In4AlPSb4 in R3m by SevenNet-l3i5 (machine-learned potential) → min. optical phonon freq. at Γ (imag. as negative) 22.41 cm⁻¹
I1 La1 O4 Sb2 in P4/mmm by GGA-PBEsol → V/N 17.9 Å^3/atom
Ba2CaV2O8 in R-3m by HSE → V/N 15.1 Å^3/atom
Be1 Bi2 Cs3 K1 in R3m by HSE → V/N 50.7 Å^3/atom
In1 Sb1 Se2 in Cm by r²SCAN (remark: doubtful) → electron band mass 0.25 m_0
As1 Ca2 Mg1 N1 in P4/mmm by GGA-PBEsol → polycrystalline shear modulus in the Voigt-Reuss-Hill approximation 60.15 GPa, aggregate Young's modulus Y (VRH) 141.3 GPa, c$_{11}$ 157.8 GPa, c$_{12}$ 17.80 GPa, c$_{13}$ 34.52 GPa, c$_{33}$ 163.0 GPa
zinc blende ZnS by PET-MAD-S 1.6 (machine-learned potential) → V/N 19.6 Å^3/atom [expt.: volume 19.84 Å³/atom (diffraction)]
Nb1 O7 Sn2 Ta1 in Cm by GGA-PBEsol → total (electronic + ionic) dielectric constant 40.8
Au2 La1 Zn2 in I4/mmm, +1.5% [001] uniaxial strain by MACE-MPA-0 (machine-learned potential) → V/N 21.2 Å^3/atom
Ni1 Ru1 Y2 Zn1 in Imm2 by optB88-vdW (remark: doubtful: it includes the strain energy of another functional's geometry) → ΔH$_f$ -0.49 eV per atom
H6 Li2 Mg1 Zn1 in R3, 3 GPa by r²SCAN → ΔV/V -5.721 %
PbGe3O8 in P2/m by TPSSh → calculated band-gap energy 1.45 eV
Al5 Ir1 Ni2 Ru2 in P4mm, +3% strain along [100], no Poisson relaxation by r²SCAN-L → D(E) averaged from about 0.2 eV below to about 0.2 eV above E$_F$ 0.424 states/eV per atom
Ga1 Rh1 Zn2 in P4/mmm, lattice fixed to that of RhCu$_2$Ga by SCAN → D(E) averaged from about 0.2 eV below to about 0.2 eV above E$_F$ 0.339 states/eV per atom, average v$_F$ 8.571 10⁵ m/s
Y2TeSe in R3m, -1.5% uniaxial strain along [11-20] by r²SCAN → D(E) averaged from about 0.2 eV below to about 0.2 eV above E$_F$ 0.181 states/eV per atom, strain energy E$_s$ 1.699 meV per atom, stress along the uniaxial loading direction (positive for tension) -1.362 GPa
vacancy-ordered double perovskite Cs$_2$TiBr$_6$, lattice fixed to that of Cs$_2$ZrBr$_6$ by optB88-vdW → calculated min. direct gap 1.537 eV
cubic SnHfO$_3$ by MS0 → ΔH$_f$ -2.51 eV per atom
ordered Hf$_{0.25}$Ti$_{0.75}$Sn$_2$ in P422 by optPBE-vdW → ΔH$_f$ -0.17 eV per atom
C5 Mo1 Nb2 W2 in P3m1 by GGA-PBEsol (remark: without LO-TO splitting) → highest-frequency Γ mode without LO–TO splitting 730 cm⁻¹
Hf1 Ru2 Si1 in P4/mmm by r²SCAN → polycrystalline shear modulus in the Voigt-Reuss-Hill approximation 125.5 GPa, aggregate Young's modulus Y (VRH) 321.6 GPa, highest Γ-point phonon frequency of the simulation cell 281.0 cm⁻¹, isotropic Poisson ratio (VRH) 0.281, polycrystalline longitudinal elastic wave velocity v$_l$ 5.933 km s⁻¹, S-wave velocity of the polycrystalline material 3.275 km s⁻¹
Ga1 In1 P1 Sb1 in P2$_1$/m, lattice fixed to that of InAlPSb by r²SCAN → min. optical phonon freq. at Γ (imag. as negative) 28.05 cm⁻¹
Mg2HgZn5Se8 in P3m1, on the lattice of Mg2HgZn5S8 by PET-OMat-S+D3(BJ) (machine-learned potential) (remark: without LO-TO splitting) → highest-frequency Γ mode without LO–TO splitting 402 cm⁻¹
Au4 La1 in I4/mmm by r²SCAN+D4+SOC → D(E) averaged from about 0.2 eV below to about 0.2 eV above E$_F$ 0.347 states/eV per atom
Ca1 La1 Lu1 Zn1 in I4/mmm by r²SCAN → min. optical phonon freq. at Γ (imag. as negative) 52.53 cm⁻¹